Simulation summary

According to r2SCAN, HfNiGa in P-62m, No. 189 (uniaxially strained by +2% along [0001]) has an a of 6.766 Å, a c-axis length of 3.442 Å, a density ρ of 11.21 g/cm³, a mean nearest-neighbour (NN) spacing of 2.551 Å, a shortest center-to-vertex distance in the Ga coordination polyhedron of 2.456 Å and a longest Ga bond length in the first coordination shell of 2.545 Å.
According to HSE06, ordered Si0.2Ge0.8 in R-3m, No. 166 (under 1.5 GPa pressure) has an a of 3.955 Å, a c-axis length of 48.40 Å, a density ρ of 4.842 g/cm³, a mean nearest-neighbour (NN) spacing of 2.414 Å, a shortest center-to-vertex distance in the Si coordination polyhedron of 2.393 Å and a longest Si bond length in the first coordination shell of 2.395 Å.
According to r2SCAN, Ti6Nb3FeRu2 in Cmmm, No. 65 (uniaxially strained by -1.5% along [100]) has an a of 4.242 Å, a b lattice parameter of 13.02 Å, a c-axis length of 6.813 Å, a density ρ of 7.272 g/cm³, a mean nearest-neighbour (NN) spacing of 2.660 Å and a shortest center-to-vertex distance in the Ru coordination polyhedron of 2.602 Å.
According to r2SCAN, InSnO3 in P-31m, No. 162 (biaxially strained by -2.4% in the (0001) plane) has an a of 5.358 Å, a c-axis length of 6.751 Å, a density ρ of 5.570 g/cm³, a mean nearest-neighbour (NN) spacing of 2.008 Å, a shortest center-to-vertex distance in the O coordination polyhedron of 1.973 Å and a longest O bond length in the first coordination shell of 2.148 Å.
At the r2SCAN level, cubic SrVO3 in Pm-3m shows an a of 3.841 Å, a density ρ of 5.467 g/cm³ and a mean nearest-neighbour (NN) spacing of 2.080 Å. When it is measured, a = 3.841 Å (perovskite, powder diffraction).
At the r2SCAN level, MgCdSc3Ag in I4/mmm, No. 139 (biaxially strained by -2% in the (110) plane) shows an a of 4.924 Å, a c-axis length of 20.95 Å, a density ρ of 4.966 g/cm³, a mean nearest-neighbour (NN) spacing of 2.991 Å, a shortest center-to-vertex distance in the Sc coordination polyhedron of 2.955 Å and a longest Sc bond length in the first coordination shell of 3.604 Å.
At the PBEsol level, D022 VPt3 in I4/mmm, No. 139 shows an a of 3.839 Å, a c-axis length of 7.812 Å, a density ρ of 18.35 g/cm³, a mean nearest-neighbour (NN) spacing of 2.715 Å, a shortest center-to-vertex distance in the Pt coordination polyhedron of 2.715 Å and a longest Pt bond length in the first coordination shell of 2.738 Å. In experiments on VPt3 (I4/mmm), a = 3.839, c = 7.796 Å (diffraction).
At the r2SCAN level, Na3In3Ga2N6 in P-6, No. 174 shows an a of 7.182 Å, a c-axis length of 4.535 Å, a density ρ of 5.221 g/cm³ and a mean nearest-neighbour (NN) spacing of 2.029 Å.
At the rev-vdW-DF2 level, Pd2TeSe3 in Pc shows an a of 6.353 Å, a b lattice parameter of 6.305 Å, a c-axis length of 6.365 Å, a density ρ of 7.521 g/cm³, a mean nearest-neighbour (NN) spacing of 2.570 Å and a cell angle beta (conventional cell) of 90.54 deg.
According to r2SCAN, FeTi2Ga2 in P4/mbm, No. 127 has an a of 6.457 Å, a c-axis length of 3.660 Å, a density ρ of 6.334 g/cm³ and a mean nearest-neighbour (NN) spacing of 2.514 Å.
At the r2SCAN level, Sc2Ni4AlSi3 in P-4m2 shows an a of 3.809 Å, a c-axis length of 9.592 Å, a density ρ of 5.202 g/cm³, a mean nearest-neighbour (NN) spacing of 2.383 Å, a shortest center-to-vertex distance in the Si coordination polyhedron of 2.199 Å and a longest Si bond length in the first coordination shell of 2.329 Å.
At the PBEsol level, RuFe2ZnC in P4/mmm, No. 123 (uniaxially strained by +1.2% along [001]) shows an a of 3.756 Å, a c-axis length of 4.014 Å, a density ρ of 8.509 g/cm³, a mean nearest-neighbour (NN) spacing of 2.059 Å, a shortest center-to-vertex distance in the C coordination polyhedron of 1.878 Å and a longest C bond length in the first coordination shell of 2.007 Å.
At the r2SCAN level, Rb2CuPo2 in Ibam, No. 72 (biaxially strained by +1.5% in the (001) plane) shows an a of 7.731 Å, a b lattice parameter of 15.12 Å, a c-axis length of 7.057 Å, a density ρ of 5.252 g/cm³, a mean nearest-neighbour (NN) spacing of 3.099 Å and a shortest center-to-vertex distance in the Po coordination polyhedron of 2.716 Å.
According to r2SCAN, CuSn2Sb3 in Cm, No. 8 (biaxially strained by +1% in the (001) plane) has an a of 7.813 Å, a b lattice parameter of 13.55 Å, a c-axis length of 7.713 Å, a density ρ of 5.758 g/cm³, a mean nearest-neighbour (NN) spacing of 2.681 Å and a shortest center-to-vertex distance in the Cu coordination polyhedron of 2.551 Å.
At the r2SCAN level, PbSi5 in Fmm2, No. 42 (uniaxially strained by -1% along [100]) shows an a of 3.938 Å, a b lattice parameter of 9.647 Å, a c-axis length of 30.34 Å, a density ρ of 4.006 g/cm³, a mean nearest-neighbour (NN) spacing of 2.402 Å and a shortest center-to-vertex distance in the Si coordination polyhedron of 2.350 Å.
At the r2SCAN level, NiAu2 in I4/mmm, No. 139 (remark: doubtful: two programs disagree under PBEsol) shows an a of 2.901 Å and a c-axis length of 10.82 Å.
According to r2SCAN+D3(BJ), C3H5N3O4 in Cc, No. 9 (under 1.5 GPa pressure) (remark: doubtful: two programs disagree under rVV10) has an a of 3.369 Å. Experimentally, C3H5N3O4 (Cc) has a = 3.622, b = 17.385, c = 9.026 Å (single crystal, 173 K, single-crystal X-ray diffraction, on the paper's own axes).
According to HSE06, Fr2NiH4 in I4/mmm (at 3 GPa) has an a of 5.905 Å, a c-axis length of 8.298 Å, a density ρ of 5.839 g/cm³, a mean nearest-neighbour (NN) spacing of 1.945 Å, a shortest center-to-vertex distance in the Fr coordination polyhedron of 2.997 Å and a longest Fr bond length in the first coordination shell of 2.997 Å.
At the PBEsol level, MnNi2As in P4/mmm, No. 123 (biaxially strained by -2.4% in the (001) plane) shows an a of 3.485 Å, a c-axis length of 3.720 Å, a density ρ of 9.086 g/cm³, a mean nearest-neighbour (NN) spacing of 2.464 Å, a shortest center-to-vertex distance in the Ni coordination polyhedron of 2.464 Å and a longest Ni bond length in the first coordination shell of 2.549 Å.
According to PBEsol, Ba2BiTaO6 in Pmm2, No. 25 (uniaxially strained by -2% along [010]) has an a of 4.035 Å, a b lattice parameter of 7.801 Å, a c-axis length of 5.500 Å, a density ρ of 7.295 g/cm³, a mean nearest-neighbour (NN) spacing of 2.127 Å and a shortest center-to-vertex distance in the Bi coordination polyhedron of 2.215 Å.
According to HSE06, chalcopyrite copper gallium diselenide in I-42d, No. 122 (biaxially strained by -1.6% in the (110) plane) has an a of 5.639 Å, a c-axis length of 10.93 Å, a density ρ of 5.566 g/cm³, a mean nearest-neighbour (NN) spacing of 2.409 Å, a shortest center-to-vertex distance in the Ga coordination polyhedron of 2.408 Å and a longest Ga bond length in the first coordination shell of 2.420 Å. Experimentally, unstrained CuGaSe2 (I-42d) has a = 5.6 Å (experimental value quoted from Hahn et al.). Experimentally, unstrained CuGaSe2 (chalcopyrite, I-42d) has a density of 5.57 g/cm³ (X-ray density, X-ray diffraction).
At the r2SCAN level, CsTlTaCl6 in P3m1 (+3% biaxial strain in the (0001) plane) shows an a of 7.323 Å, a c-axis length of 5.919 Å, a density ρ of 4.415 g/cm³, a mean nearest-neighbour (NN) spacing of 2.640 Å, a shortest center-to-vertex distance in the Tl coordination polyhedron of 3.216 Å and a longest Tl bond length in the first coordination shell of 3.683 Å.
According to PBEsol, LaCo in P63/mmc, No. 194 has an a of 4.663 Å, a c-axis length of 4.564 Å, a density ρ of 7.644 g/cm³, a mean nearest-neighbour (NN) spacing of 2.603 Å, a shortest center-to-vertex distance in the Co coordination polyhedron of 2.282 Å and a longest Co bond length in the first coordination shell of 2.282 Å.
At the r2SCAN level, ordered Mg0.2Cd0.4Zn0.4O in I-4m2, No. 119 (biaxially strained by -0.8% in the (001) plane) shows an a of 3.318 Å, a c-axis length of 24.48 Å, a density ρ of 5.667 g/cm³, a mean nearest-neighbour (NN) spacing of 2.023 Å, a shortest center-to-vertex distance in the Cd coordination polyhedron of 2.194 Å and a longest Cd bond length in the first coordination shell of 2.197 Å.
At the r2SCAN level, Cs4CdZnGe2 in C2/m (+1.5% biaxial strain in the (001) plane) shows an a of 8.285 Å, a b lattice parameter of 11.86 Å, a c-axis length of 6.652 Å, a density ρ of 4.342 g/cm³, a mean nearest-neighbour (NN) spacing of 3.175 Å and a shortest center-to-vertex distance in the Ge coordination polyhedron of 2.419 Å.
At the PBEsol level, CaLa2Zn6 in P6/mmm, No. 191 shows an a of 7.839 Å, a c-axis length of 3.621 Å, a density ρ of 6.120 g/cm³ and a mean nearest-neighbour (NN) spacing of 2.777 Å.
At the HSE06+D3 level, C8O4Te2 in Pnnm shows an a of 4.424 Å, a b lattice parameter of 8.869 Å, a c-axis length of 12.11 Å, a density ρ of 2.904 g/cm³, a mean nearest-neighbour (NN) spacing of 1.379 Å and a shortest center-to-vertex distance in the C coordination polyhedron of 1.205 Å.
According to HSE06+D3, C14H12Br4 in P-1 (at 1 GPa) has an a of 6.521 Å, a b lattice parameter of 7.017 Å, a c-axis length of 8.651 Å, a density ρ of 2.369 g/cm³, a mean nearest-neighbour (NN) spacing of 1.262 Å and a shortest center-to-vertex distance in the H coordination polyhedron of 1.084 Å. When C14H12Br4 (P-1) is measured, a = 6.614, b = 7.177, c = 8.776 Å (single crystal, 100 K, single-crystal X-ray diffraction, on the paper's own axes).
According to r2SCAN, titanite-type CaGe2O5 in C2/c, No. 15 (under 4 GPa pressure) has an a of 6.470 Å, a b lattice parameter of 8.754 Å, a c-axis length of 6.820 Å, a density ρ of 4.943 g/cm³, a mean nearest-neighbour (NN) spacing of 1.832 Å and a shortest center-to-vertex distance in the Ca coordination polyhedron of 2.284 Å. Experiment gives CaGe2O5 (phase not stated) at ambient pressure a density of 4.86 g/cm³.
According to PBEsol, Ge6S3Se2Te in Cm (-1.2% biaxial strain in the (001) plane) has an a of 12.67 Å, a b lattice parameter of 3.843 Å, a c-axis length of 11.23 Å, a density ρ of 5.342 g/cm³, a mean nearest-neighbour (NN) spacing of 2.553 Å and a shortest center-to-vertex distance in the S coordination polyhedron of 2.427 Å.
According to r2SCAN, PtNi3Ge4 in Pm, No. 6 (uniaxially strained by +3% along [010]) has an a of 5.345 Å, a b lattice parameter of 3.623 Å, a c-axis length of 5.877 Å, a density ρ of 9.655 g/cm³, a mean nearest-neighbour (NN) spacing of 2.369 Å and a shortest center-to-vertex distance in the Pt coordination polyhedron of 2.434 Å.
According to r2SCAN+D3(BJ), C14H4S12 in P-1, No. 2 (biaxially strained by -1.2% in the (010) plane) has an a of 6.072 Å, a b lattice parameter of 6.423 Å, a c-axis length of 12.18 Å, a density ρ of 2.066 g/cm³, a mean nearest-neighbour (NN) spacing of 1.437 Å and a shortest center-to-vertex distance in the H coordination polyhedron of 1.083 Å.